First-principles data

According to r2SCAN, TiPt₂Al₄ (R3̄m) has a cell parameter a of 4.276 angstrom, a cell parameter along the c axis of 20.88 angstrom, a density of 8.229 g/cc, an average nearest-neighbor distance ⟨dNN⟩ of 2.553 angstrom, a distance from titanium to the closest atom in its first coordination shell of 2.734 angstrom and a maximum first-shell Ti–neighbour separation r_max of 2.993 angstrom.
Experiment gives Fe3B (phase not stated) a density of 7.383 g/cm³ (X-ray). At the PBEsol level, Fe3B (I-42m) shows a cell parameter a of 8.429 angstrom, a cell parameter along the c axis of 4.144 angstrom, a density of 8.046 g/cc and an average nearest-neighbor distance ⟨dNN⟩ of 2.110 angstrom.
According to r²SCAN+D3(BJ), AsP₃ (R3m) (-1.5% isotropic strain within the (0001) plane) has a cell parameter a of 3.381 angstrom, a cell parameter along the c axis of 26.43 angstrom, a density of 3.196 g/cc, an average nearest-neighbor distance ⟨dNN⟩ of 2.314 angstrom, a distance from phosphorus to the closest atom in its first coordination shell of 2.281 angstrom and a maximum first-shell P–neighbour separation r_max of 2.348 angstrom.
At the PBEsol level, ScMnGe (P4/nmm) shows a cell parameter a of 3.788 angstrom, a cell parameter along the c axis of 6.722 angstrom, a density of 5.942 g/cc and an average nearest-neighbor distance ⟨dNN⟩ of 2.568 angstrom.
At the HSE06 level, lithium tetraselenophosphate (Li₃PSe₄) (Pmn2₁) (-2.4% isotropic strain within the (010) plane) shows a cell parameter a of 7.990 angstrom, a b-axis lattice constant of 7.095 angstrom, a cell parameter along the c axis of 6.388 angstrom, a density of 3.372 g/cc, an average nearest-neighbor distance ⟨dNN⟩ of 2.309 angstrom and a distance from phosphorus to the closest atom in its first coordination shell of 2.201 angstrom.
Measurements on unstrained GeO2 (α, tetragonal, P42/mnm) find a density of 6.239 g/cm³ (293 K). Measurements on unstrained GeO2 (α-cristobalite type, P41212) find a = 4.99, c = 7.06 Å. According to PBEsol, alpha-cristobalite GeO2 (P41212) (-0.8% uniaxial strain along [110]) has a cell parameter a of 4.968 angstrom, a cell parameter along the c axis of 7.199 angstrom, a density of 3.912 g/cc, an average nearest-neighbor distance ⟨dNN⟩ of 1.754 angstrom, a distance from oxygen to the closest atom in its first coordination shell of 1.754 angstrom and a maximum first-shell O–neighbour separation r_max of 1.758 angstrom.
At the r2SCAN level, Hf₃Bi₂Sb (Cmcm) shows a cell parameter a of 3.785 angstrom, a b-axis lattice constant of 10.66 angstrom, a cell parameter along the c axis of 14.28 angstrom, a density of 12.39 g/cc and an average nearest-neighbor distance ⟨dNN⟩ of 2.912 angstrom.
In experiments on unstrained SrTa4O11 (P6322), a = 6.254, c = 12.332 Å (295 K, diffraction). According to r2SCAN, SrTa4O11 (P6322) (+2% uniaxial strain along [1-100]) has a cell parameter a of 6.348 angstrom, a cell parameter along the c axis of 12.35 angstrom, a density of 7.742 g/cc, an average nearest-neighbor distance ⟨dNN⟩ of 2.004 angstrom, a distance from strontium to the closest atom in its first coordination shell of 2.520 angstrom and a maximum first-shell Sr–neighbour separation r_max of 2.673 angstrom.
As measured, LiGaSe2 (Pna21) has a density of 4.24 g/cm³ (single crystal, calculated from X-ray cell). At the r²SCAN+D3(BJ) level, lithium gallium selenide (LiGaSe₂) (Ibam) shows a cell parameter a of 6.284 angstrom, a b-axis lattice constant of 9.108 angstrom, a cell parameter along the c axis of 6.143 angstrom, a density of 4.432 g/cc and an average nearest-neighbor distance ⟨dNN⟩ of 2.484 angstrom.
At the PBEsol level, TiCo4Ge3 (I4/mmm) shows a cell parameter a of 4.079 angstrom, a cell parameter along the c axis of 11.45 angstrom, a density of 8.742 g/cc, an average nearest-neighbor distance ⟨dNN⟩ of 2.461 angstrom, a distance from titanium to the closest atom in its first coordination shell of 2.502 angstrom and a maximum first-shell Ti–neighbour separation r_max of 2.884 angstrom.
At the HSE06 level, Na₂AgTlF₆ (R3) (-2% isotropic strain within the (112̄0) plane) shows a cell parameter a of 5.814 angstrom, a cell parameter along the c axis of 15.26 angstrom, a density of 5.162 g/cc, an average nearest-neighbor distance ⟨dNN⟩ of 2.207 angstrom, a distance from sodium to the closest atom in its first coordination shell of 2.242 angstrom and a maximum first-shell Na–neighbour separation r_max of 2.418 angstrom.
Experimentally, FeCoSi (Pnma) has a = 4.942, b = 3.776, c = 7.172 Å (powder, Guinier X-ray diffraction, on the paper's own axes). According to PBEsol, FeCoSi (Pnma) (external pressure of 7.5 GPa) has a cell parameter a of 4.771 angstrom, a b-axis lattice constant of 3.644 angstrom, a cell parameter along the c axis of 6.924 angstrom, a density of 7.882 g/cc, an average nearest-neighbor distance ⟨dNN⟩ of 2.266 angstrom and a distance from silicon to the closest atom in its first coordination shell of 2.253 angstrom.
In experiments on NaRhF6 (R-3), a = 5.24, c = 14.62 Å (powder XRD). According to r2SCAN, NaRhF6 (R-3) (remark: doubtful: the cell may not be fully relaxed) has a cell parameter a of 5.088 angstrom and a density of 3.636 g/cc.
According to r2SCAN, ZrTiPd2Cu2Al2 (P-4m2) (+0.75% uniaxial strain along [001]) has a cell parameter a of 4.357 angstrom, a cell parameter along the c axis of 6.348 angstrom, a density of 7.345 g/cc, an average nearest-neighbor distance ⟨dNN⟩ of 2.661 angstrom, a distance from aluminum to the closest atom in its first coordination shell of 2.626 angstrom and a maximum first-shell Al–neighbour separation r_max of 3.174 angstrom.
At the HSE06 level, MgZnGa₂Al₂O₈ (Imm2) (-1.5% isotropic strain within the (001) plane) shows a cell parameter a of 5.681 angstrom, a b-axis lattice constant of 5.759 angstrom, a cell parameter along the c axis of 8.375 angstrom, a density of 4.983 g/cc, an average nearest-neighbor distance ⟨dNN⟩ of 1.928 angstrom and a distance from magnesium to the closest atom in its first coordination shell of 1.943 angstrom.
At the r2SCAN level, Sb₆TeSe₃ (Pm) shows a cell parameter a of 7.226 angstrom, a b-axis lattice constant of 4.178 angstrom, a cell parameter along the c axis of 10.33 angstrom, a density of 6.154 g/cc, an average nearest-neighbor distance ⟨dNN⟩ of 2.883 angstrom and an angle β between the conventional lattice vectors a and c of 108.7 degrees.